DFT results

P₂TeO₇ (space group P2₁) was studied in HSE06, where its calculated band gap equals 5.25 eV.
Within HSE06, the cesium lead fluoride CsPbF₃ (space group R3m) is found to have a calculated band gap of 6.27 eV.
Within LDA, the Sc-Ru-In compound ScRu₂In (space group Fm3̄m) is found to have a calculated band gap of 0.00 eV.
Within r²SCAN+rVV10, HfGeTe₃ (space group C2/m) is found to have a calculated band gap of 0.09 eV.
GeO₂ (space group I4̄2d) was studied in DD-RSH-CAM with spin-orbit coupling, where its calculated band gap equals 8.64 eV. Experimentally, GeO2 (rutile, P42/mnm) has an optical gap of 5.35 eV (direct-allowed transition).
Li₂PbGeS₄ (space group P4₁22) was studied in HSE06, where its calculated band gap equals 0.61 eV. As measured, Li2PbGeS4 (I-42m) has a band gap of 2.41 eV.
Within DD-r²SCANH with spin-orbit coupling, the silver bismuth oxide AgBiO₂ (space group P2₁/m) is found to have a calculated band gap of 2.62 eV.
Within r2SCAN, NaSrHfSbO₆ (space group F4̄3m) is found to have a calculated band gap of 4.45 eV.
Within HSE06, (NF3)(BrF5) (space group Cmc21) is found to have a calculated band gap of 5.58 eV.
Mg₅ScAl₇Si₅N₁₈ (space group P1) was studied in r2SCAN, where its calculated band gap equals 4.01 eV.
Sc3BeN (space group Pm-3m) was studied in r²SCAN+rVV10, where its calculated band gap equals 0.00 eV.
the lithium arsenide LiAs (space group P3₂21) was studied in r²SCAN+D4, where its calculated band gap equals 0.00 eV.
the iron gallium arsenide FeGa₃As₄ (space group P4̄m2) was studied in HSE06, where its calculated band gap equals 1.44 eV.
Within DD-r²SCANH with spin-orbit coupling, CsSbF₆ (space group R3̄) is found to have a calculated band gap of 11.83 eV.
Within r²SCAN+rVV10, the lanthanum osmium iridium iodide La₂OsIrI (space group P6̄m2) is found to have a calculated band gap of 0.00 eV.
CaZn(SeCN)4 (space group P-1) was studied in HSE06, where its calculated band gap equals 4.07 eV.
cubic CaZrF₆ was studied in HSE06, where its calculated band gap equals 9.28 eV.
double perovskite Sr₂CaUO₆ was studied in HSE06, where its calculated band gap equals 4.14 eV.
Within GW (G0W0 from r²SCAN), Si₂OI₂ (space group C2/m) (start: r²SCAN) is found to have a calculated band gap of 1.98 eV.
Within GW (G0W0 from r²SCAN), K2TeS2 (space group Cmc21) (start: r²SCAN) is found to have a calculated band gap of 2.34 eV.
Within DD-r²SCANH with spin-orbit coupling, the cesium cerium chloride Cs₂CeCl₆ (space group P3̄m1) is found to have a calculated band gap of 4.69 eV.
LiSi2P3 (space group Imm2) was studied in TASK, where its calculated band gap equals 0.78 eV.
Within r²SCAN+rVV10, the cesium palladium iodide Cs₂PdI₆ (space group I4/mmm) is found to have a calculated band gap of 0.46 eV.
the Li-Sn compound LiSn₃ (space group Pm3̄m) was studied in r2SCAN, where its calculated band gap equals 0.00 eV.